Calculated properties

## ordered Cd0.5Hg0.5S (I-42d, no. 122), under biaxial strain of +1.5% in the (100) plane
r2SCAN meta-GGA results
remark: without LO-TO splitting
highest optical phonon frequency at Γ: 280 cm-1

## L12 Fe3Ga, ε_biax = +2% in the (001) plane, all other strains zero
PET-OMat-S (machine-learned potential) results
remark: without LO-TO splitting
highest optical phonon frequency at Γ: 258 cm-1

## Li2SiS3 (Cc, no. 9)
r2SCAN meta-GGA results
remark: without LO-TO splitting
highest optical phonon frequency at Γ: 596 cm-1

## NbRuPt2 (P4/mmm, no. 123)
PET-MAD-S 1.6 (machine-learned potential) results
remark: without LO-TO splitting
highest optical phonon frequency at Γ: 206 cm-1

## InGa2B2P5 (R3m, no. 160), at a pressure of 1.5 GPa
DFT (PBEsol) results
remark: without LO-TO splitting
highest optical phonon frequency at Γ: 726 cm-1

## MgCu2SiSeTe3 (Cm)
PET-MAD-S 1.6 (machine-learned potential) results
remark: without LO-TO splitting
highest optical phonon frequency at Γ: 366 cm-1

## NbCu2 (Immm, no. 71), in the NbPd2 lattice
HSE06 hybrid DFT results
remark: without LO-TO splitting
highest optical phonon frequency at Γ: 176 cm-1

## InHgBi2P2 (Pm, no. 6)
DFT (PBEsol) results
remark: without LO-TO splitting
highest optical phonon frequency at Γ: 231 cm-1

## In3S2 (R-3m, no. 166), in the Sc3S2 lattice
DFT (PBEsol) results
remark: without LO-TO splitting
highest optical phonon frequency at Γ: 234 cm-1

## La2AsSe (P4/mmm)
PET-OMAD-S (machine-learned potential) results
remark: without LO-TO splitting
highest optical phonon frequency at Γ: 151 cm-1

## NbW (Cmme, no. 67)
r2SCAN meta-GGA results
remark: without LO-TO splitting
highest optical phonon frequency at Γ: 223 cm-1

## CsKNa2Te2 (P4mm)
DFT (PBEsol) results
remark: without LO-TO splitting
highest optical phonon frequency at Γ: 178 cm-1

## L12 Pt3In
DFT (PBEsol) results
remark: without LO-TO splitting
highest optical phonon frequency at Γ: 187 cm-1

## α-yttrium dicarbide, ε_biax = +2% in the (001) plane, all other strains zero
r2SCAN meta-GGA results
remark: without LO-TO splitting
highest optical phonon frequency at Γ: 1682 cm-1

## Te (tellurium) (P3_221, no. 154)
HSE06+D3 results
remark: without LO-TO splitting
highest optical phonon frequency at Γ: 189 cm-1
experimental value: Te (trigonal, P3121): highest zone-centre phonon 140 cm⁻¹ (300 K, Raman scattering)

## ordered Mg0.5Zn0.5S0.75Te0.25 (P3m1, no. 156)
r2SCAN meta-GGA results
remark: without LO-TO splitting
highest optical phonon frequency at Γ: 402 cm-1

## NaLiCdTiO4 (I-4, no. 82), under biaxial strain of +3% in the (001) plane
DFT (PBEsol) results
remark: without LO-TO splitting
highest optical phonon frequency at Γ: 716 cm-1

## K2LiYI6 (Fm-3m, no. 225)
r2SCAN meta-GGA results
remark: without LO-TO splitting
highest optical phonon frequency at Γ: 198 cm-1

## Ba2Y2O5 (C2/m, no. 12), -4.5% strain along the [100] axis, no transverse cell relaxation
r2SCAN meta-GGA results
remark: without LO-TO splitting
highest optical phonon frequency at Γ: 540 cm-1

## AlGeSb (P-3m1, no. 164)
PET-OMAD-S (machine-learned potential) results
remark: without LO-TO splitting
highest optical phonon frequency at Γ: 379 cm-1

## BaAg2TiF8 (P2/m)
r2SCAN meta-GGA results
remark: without LO-TO splitting
highest optical phonon frequency at Γ: 591 cm-1

## Heusler MnFe2Si, ε_biax = +1.6% in the (110) plane, all other strains zero
HSE06 hybrid DFT results
remark: doubtful; without LO-TO splitting
highest optical phonon frequency at Γ: 305 cm-1

## Si3CGe2 (I-4m2, no. 119), uniaxial strain ∥ [110]: -3.6%
PET-OMAD-S (machine-learned potential) results
remark: without LO-TO splitting
highest optical phonon frequency at Γ: 586 cm-1

## vanadium aluminum carbide MAX phase, uniaxial strain ∥ [1-100]: +3%
HSE06 hybrid DFT results
remark: without LO-TO splitting
highest optical phonon frequency at Γ: 719 cm-1